Simulation summary

PBE+D3(BJ) gives ordered In0.5Ga0.5S0.25Se0.75 (P3m1) (ε_[11-20] = -3%, uniaxial) a wavenumber of the lowest-lying optical phonon at the Brillouin zone centre (negative if imaginary) of 16.38 cm⁻¹.
LDA gives ordered BiSbSe1.5S0.5Te (R3m) an electron band mass of 0.13 m₀.
GGA-PBE gives Ga3PAs2 (Cm) (-2% uniaxial strain along [010]) a wavenumber of the lowest-lying optical phonon at the Brillouin zone centre (negative if imaginary) of 64.41 cm⁻¹.
rev-vdW-DF2 predicts that FeZnTe2 (P-4m2) (ε_[110] = +2.4%, uniaxial) has a magnetic moment of 0.0 μB per atom.
GGA-PBEsol predicts that α-germanium nitride (ε_[0001] = +2.4%, uniaxial) has an a-axis length of 8.178 Å, a lattice parameter c of 6.092 Å, a ρ of 5.156 g/cm3, a mean NN distance of 1.840 Å, a shortest center-to-vertex distance in the Ge coordination polyhedron of 1.833 Å and a longest Ge–neighbour distance in the first coordination sphere of 1.864 Å. In experiments on unstrained Ge3N4 (P31c), a = 8.202, c = 5.941 Å (powder). In experiments on unstrained Ge3N4 (α, P31c), the density is 5.25 g/cm³.
GGA-PBEsol gives half-Heusler MgAuSn a DOS within ~0.2 eV of EF of 0.334 states/eV per atom and a Fermi velocity averaged over the Fermi surface of 10.35 10⁵ m/s.
GGA-PBE predicts that Fe2CoNi (P4/mmm) has an a-axis length of 2.919 Å, a lattice parameter c of 10.80 Å, a ρ of 8.275 g/cm3 and a mean NN distance of 2.460 Å.
LDA (VWN) gives MgVPCl (P4/mmm) (-0.75% equibiaxial strain in (001)) a magnetic moment of 0.0 μB per atom.